First-principles data

* zinc-blende SiGe (F-43m), (110) surface, 4.0 Å film, hydrogen-capped: HSE06@PBE EA 2.6 eV
* ZrNbN₂ (zirconium niobium nitride) (P6̄m2, no. 187), (112̄0) face, d_slab = 7.7 Å: DFT-PBE E_vac − EF 3.8 eV
* intermetallic Ag₅CuSn₂ (P2₁/m, no. 11): MACE-MPA-0 (machine-learned potential) ΔHf 0.0 eV atom⁻¹
* TaSiAs (P4/nmm, no. 129): DFT-PBE length of lattice vector a 3.516 Å, c 7.935 Å, D_calc 9.614 g/cm³, mean nearest-neighbor separation 2.623 Å, smallest interatomic separation 2.486 Å [lab value: a = 3.499, c = 7.857 Å (tetragonal)]
* WVSe2Te2 (P-6m2): rVV10 length of lattice vector a 3.478 Å, c 13.64 Å
* Ga₆P₃Sb₂As (P1, no. 1), neutral antisite P on the Ga sublattice (P(Ga)) (site 2 of 3), supercell size: 48 atoms, reference: pure elements: DFT-r2SCAN defect formation enthalpy ΔHf 2.3 eV
* alpha-germanium(II) telluride(112̄0) (R3m, no. 160), d_slab = 16.6 Å: DFT-PBEsol computed energy gap 0.5 eV [lab value: bulk GeTe (distorted rock salt, R3m): band gap 0.6 eV]
* TaMoCN (P6̄m2, no. 187), O substituting for N (O(N)), sublattice concentration 1/8: DFT-PBEsol length of lattice vector a 3.638 Å, c 4.267 Å, ⟨dNN⟩ (dopant site, 5-fold coordination) 2.294 Å, atomic volume change ΔΩ/Ω0 0.946 %